First-principles data

| Crystal | Space group | Case | Theory | Result | experiment |
|---|---|---|---|---|---|
| CuS2 | Pnnm | - | r2SCAN+rVV10 | calculated band gap E_g 0.00 eV | CuS2 (Pa-3): band gap = 0 eV (a metal, no gap) |
| B2Ti2Zn | P4/mbm | - | DFT-r2SCAN | formation energy from the elements -0.66 eV per atom | - |
| Be7LiOs2Si2 | P3m1 | - | r2SCAN with the coupling to phonons | electronic specific heat coefficient γ calculated with r2SCAN 16.59 mJ/(mol K²) | - |
| OSr | P63/mmc | - | optB86b-vdW | atomic volume 20.2 Å3/atom | OSr (Fm-3m): volume = 17.18 Å³/atom (diffraction) |
| BaCSi | P4/nmm | - | r2SCAN+rVV10 | atomic volume 26.7 Å3/atom | - |
| AgH2Pd2 | I4/mmm | - | DFT-r2SCAN | magnetic moment per atom 0.00 Bohr magnetons per atom | - |
| AsSTh2 | P63/mmc | - | DFT-r2SCAN | atomic volume 25.6 Å3/atom | - |
| H4Li4PdPt3 | P4/mmm | - | phonons alone in r2SCAN, at 300 K | r2SCAN electron mean free path at 300 K 28.9 nm | - |
| Rh2O3 | Pbca | - | DFT-HSE06 | calculated band gap E_g 2.40 eV | band gap = 1.2 eV (III) |
| La2PdSb2 | P-6m2 | - | r2SCAN+rVV10 | crystallographic density D_x 7.05 g/cm3; cohesive energy of the solid 5.00 eV per atom; D(E_F) 0.038 per eV per atom | - |
| YScC | R3m | - | DFT-r2SCAN | magnetic moment per atom 0.07 Bohr magnetons per atom | - |
| beta-Br2Sr | Fm-3m | temperature: 300 | Boltzmann equation in r2SCAN+rVV10 | average κ_lat (r2SCAN+vdW, 300 K) 1.73 W/(m K) | - |
| BeLiSb | Pnma | - | r2SCAN, of the electrons alone, at long wavelengths | birefringence 0.074; RI 3.390 | - |
| Mg8H15F | Cm | - | DFT-HSE06 | atomic volume 15.6 Å3/atom | - |
| AlS3Y | Ama2 | - | r2SCAN+rVV10 | electron DOS mass 1.18 mₑ; electron effective mass in the lightest direction 0.31 mₑ; electron effective mass in the heaviest direction 3.71 mₑ; interband spacing to the next-higher band at the electron band edge 0.14 eV; density of states effective mass of holes m_dh 3.86 mₑ; lowest hole effective mass in any crystal direction 0.90 mₑ | - |
| O4PbSe | I41/a | temperature: 300 | Boltzmann equation in PET-MAD, on a structure that the potential relaxed and DFT didn't | wave-like tunneling fraction of κ_L at 300 K from the Boltzmann transport equation with a machine learning potential 20 %; MLIP-BTE ratio of four-phonon to total scattering for heat-conducting modes at T = 300 K 15 %; mean free path above which phonons carry half of the heat at 300 K (Boltzmann transport, machine-learned potential) 4.7 nm | - |
| AgBi2Zr6 | P-62m | - | phonons alone in PBEsol, at 300 K | electron MFP at 300 K 3.0 nm | - |
| portlandite (CaH2O2) | - | - | the Bethe-Salpeter equation (on r2SCAN's bands) | total oscillator strength of the lowest bright exciton 5.45 per nm³; exciton singlet–triplet splitting 193.7 meV; oscillator strength f of the lowest-energy bright exciton, maximized over light polarization 8.2 per nm³; BSE-calculated electron–hole binding energy of the lowest-lying spin-singlet exciton 0.941 eV; energy of the first bright exciton relative to the lowest singlet exciton 0.000 meV | - |
| Ti2Nb2Hg | I4/mmm | - | linear response in PBEsol | EPC constant λ 0.52 | - |
| Hg7I2Te6 | Imm2 | - | DFT-r2SCAN | magnetic moment per atom 0.00 Bohr magnetons per atom | - |
| rhombohedral Br3CsGe | R3m | - | DD-r2SCANH with spin-orbit coupling | DD-r2SCANH minimum direct gap minus fundamental gap 0.00 eV | - |
| ScTiAl2 | I4/mmm | - | DFT-r2SCAN | crystallographic density D_x 3.42 g/cm3; cohesive energy of the solid 4.42 eV per atom; D(E_F) 0.42 per eV per atom | - |
| Br6GeK2 | Fm-3m | - | DFT-r2SCAN | calculated Kane energy parameter of the lowest vertical band-to-band transition 0.00 eV | - |
| B6Cd4O12S | I-43m | temperature: 300 | DFT-r2SCAN | fractional four-phonon contribution to the inverse lifetime of heat-carrying phonons at 300 K from Boltzmann transport theory at the r2SCAN level 7 % | - |
| Ca4I6O | P63mc | - | DFT-r2SCAN | crystallographic density D_x 4.42 g/cm3; ΔE vs. competing phases 80 meV per atom; cohesive energy of the solid 3.73 eV per atom | - |
| Pb2Re(CN)5 | Imm2 | - | DFT-HSE06 | calculated minimum vertical gap between the valence and conduction bands 1.70 eV | - |
| NaPZn | P63/mmc | - | DFT-HSE06 | magnetic moment per atom 0.00 Bohr magnetons per atom | - |
| Hg2O8Te2W | P-1 | - | DFT-HSE06 | calculated SOC-corrected band gap 3.98 eV; ΔE vs. competing phases 23 meV per atom | - |
| FeIr7 | P4/mmm | - | r2SCAN, from the Fermi surface | average Drude plasma frequency 5.88 eV | - |
| Bi2O3 | C2/m | - | DFT-r2SCAN | ion-clamped dielectric constant (r²SCAN) 6.59 | - |
| Ba2N2Te | C2/m | - | r2SCAN+D3 | formation energy from the elements -1.20 eV per atom | - |
| Pd2PoSb | P-6m2 | - | DFT-r2SCAN | solar absorptance of a flat surface 27 %; −ε_1/ε_2 at 633 nm 0.95; R(633 nm) 72 %; visible light transmittance of a film 10 nm thick 29 % | - |